First-principles data

Crystal & Symmetry & Case & Method & Remark & V/N [Å^3/atom] & measured \\
\hline
ordered Sn$_{0.25}$Si$_{0.75}$O$_2$ & C2, no. 5 & - & LDA & - & 14 & - \\
ordered W$_{0.5}$Mo$_{0.5}$S$_{1.25}$Se$_{0.75}$ & P3m1, no. 156 & ε$_{biax}$ = +3% in the (0001) plane & GFN1-xTB (tight binding) & - & 19 & - \\
Ba$_2$MnInF$_9$ & P2$_1$, no. 4 & - & PBE+U & - & 17 & - \\
BaAl$_2$SnO$_6$ & R32, no. 155 & - & r2SCAN & - & 11 & - \\
HfTi$_2$N$_3$ & I4/mmm, no. 139 & ε$_{biax}$ = +0.75% in the (001) plane & PBE & - & 11 & - \\
CaPbTi$_2$O$_6$ & P4mm, no. 99 & uniaxially strained by +2.4% along [110] & LDA & - & 12 & - \\
ordered Cs$_{0.5}$Na$_{0.5}$PbBr$_3$ & P4/mmm, no. 123 & - & PBEsol & - & 40 & - \\
Sc5C3N & P63mc & - & PBEsol & - & 15 & - \\
yttrium niobate (YNbO$_4$) & Cmmm, no. 65 & pressurized to 7.5 GPa & PET-OMAD-S (machine-learned potential) & - & 13 & YNbO4 (C2/c) at ambient pressure: volume 12.36 Å³/atom (diffraction) \\
low-temperature Mn$_4$Al$_{11}$ & - & ε$_{biax}$ = +3.6% in the (100) plane & r2SCAN & doubtful & 15 & unstrained Mn4Al11 (P-1): volume 14.45 Å³/atom (diffraction) \\
nickel phosphorus trisulfide (NiPS$_3$) & C2/m, no. 12 & - & PBE+D3(BJ) & not the ground state & 18 & - \\
NaLaZr$_2$O$_6$ & I$\bar{4}$2m, no. 121 & ε$_{biax}$ = -2% in the (001) plane & PBE & - & 13 & - \\